Simulation summary

PBEsol run on pyrite-type RhSe₂ finished: bulk modulus B = 137 GPa
PBEsol run on tungsten germanide (W₂Ge₃) in #139 finished: bulk modulus B = 198 GPa
PBEsol run on tungsten tantalum carbide (W₂TaC₃) in #187 finished: bulk modulus B = 371 GPa
PBEsol run on AgAl in I41/amd finished: bulk modulus B = 103 GPa
PBE run on beryllium zinc sulfide (BeZnS₂) in #156 finished: bulk modulus B = 79 GPa
r2SCAN run on niobium carbide (Nb₂C) in #164 finished: bulk modulus B = 233 GPa
PBEsol run on CuIr in P-6m2 finished: bulk modulus B = 267 GPa
PBEsol run on Rh2P in Fm-3m finished: bulk modulus B = 256 GPa
PET-OMat-S (machine-learned potential) run on titanium tantalum niobium carbide (TiTaNbC₃) in #107 finished: bulk modulus B = 281 GPa
PBEsol run on lanthanum selenide (LaSe) in #225, using the LaSb cell parameters finished: bulk modulus B = 25 GPa
PBEsol run on ordered Cd₀.₅Zn₀.₅O in #160 finished: bulk modulus B = 117 GPa
PET-MAD-S 1.6 (machine-learned potential) run on α-B₂Mo in #191 finished: bulk modulus B = 219 GPa [experimental value: bulk modulus 317 GPa (powder, synchrotron XRD in a diamond anvil cell to 32.1 GPa)]
PBEsol run on InCuS2 in P3m1 finished: bulk modulus B = 85 GPa [experimental value: InCuS2 (chalcopyrite, I-42d): bulk modulus 71.1 GPa]
PET-OMAD-S (machine-learned potential) run on rock-salt BrLi in #225, at a pressure of 10 GPa finished: bulk modulus B = 77 GPa [experimental value: BrLi (Fm-3m) at ambient pressure: bulk modulus 24.1 GPa (ultrasonic)]
PBEsol run on strontium cadmium silicide (SrCd₂Si₂) in #139 finished: bulk modulus B = 61 GPa
PBEsol run on intermetallic WNb₃ in #123 finished: bulk modulus B = 212 GPa
PBEsol run on Al₂AsGaN₂ in #119 finished: bulk modulus B = 132 GPa
SevenNet-l3i5 (machine-learned potential) run on titanium tungsten aluminum carbide (TiW₃Al₂C₂) in #156 finished: bulk modulus B = 180 GPa
PBEsol run on intermetallic NbW in #221 finished: bulk modulus B = 251 GPa
PBEsol run on intermetallic LiAg₃ in #221 finished: bulk modulus B = 86 GPa
r2SCAN run on PdCuSnSb in P3m1 finished: bulk modulus B = 101 GPa
PBEsol run on intermetallic NbCo₂Al in #123 finished: bulk modulus B = 210 GPa
PBEsol run on La2Se3 in P-3m1 finished: bulk modulus B = 52 GPa
PBE run on rock-salt SrTe finished: bulk modulus B = 32 GPa [experimental value: bulk modulus 40 GPa]